Simulation summary

compound & symmetry & case & experiment & theory & remark & theoretical E_gap [eV] \\
\hline
WAu & Pm-3m & - & - & r2SCAN & - & 0.00 \\
CdS & P6_3mc & (10-10) slab, 7.3 Å film & bulk CdS (cubic, F-43m): band gap = 2.5 eV (298 K) & HSE06 & - & 2.35 \\
anti-CdCl2-type Cs2O & R-3m & (11-20) surface, 10.3 Å film & bulk Cs2O (R-3m): band gap = 2.0 eV (approximate) & r2SCAN+D4 & - & 1.09 \\
stishovite (SiO2) & P4_2/mnm & (100) slab, 12.7 Å film & bulk SiO2 (P42/mnm): optical gap = 8.75 eV (single crystal, 290 K, optical absorption threshold) & PBE & - & 4.58 \\
In2Al2P3Sb & Amm2 & - & - & PBEsol & - & 0.52 \\
Al2AsSb & P3m1 & - & - & PBEsol+D3(BJ) & - & 0.27 \\
Ge2TeSe & Pmc2_1 & 2D sheet, 2 layers & - & PBE0@PBE & doubtful: the cells may differ in a second way, such as a distortion that only some of them made, so their differences needn't come from the stated change & 1.52 \\
PbI2 & P6_3mc & 2D sheet, 3 layers & bulk PbI2 (4-layer polytype, P63mc): band gap = 2.56 eV (4.2 K) & HSE06@PBE & - & 2.96 \\
TiGe & P6_3/mmc & - & - & LDA & - & 0.00 \\
Mg2SnSiN4 & I-4 & (100) slab, 11.8 Å film & - & HSE06 & - & 0.65 \\
Hf3Ge2 & P4/mbm & (100) slab, 3.6 Å film & bulk Hf3Ge2 (P4/mbm): band gap = 0 eV (metallic, no gap) & MS2 & - & 0.00 \\
fluorite-type Al2Cu & Fm-3m & - & Al2Cu (Al2Cu type, I4/mcm): band gap = 0 eV (a metal, no gap) & PBEsol+D3(BJ) & - & 0.00 \\
Li2TaNbO6 & R-3 & - & - & WC & doubtful: the cell's symmetry or starting geometry may have kept it from a lower structure & 2.66 \\
SrCdBr4 & - & sheet & - & PBE & - & 3.17 \\
Ge4Se3S & - & sheet & - & PBEsol & - & 0.92 \\
rock-salt InN & - & (110) slab, 16.5 Å film & bulk InN (P63mc): band gap = 0.7 eV (300 K, direct) & PBEsol & - & 0.00 \\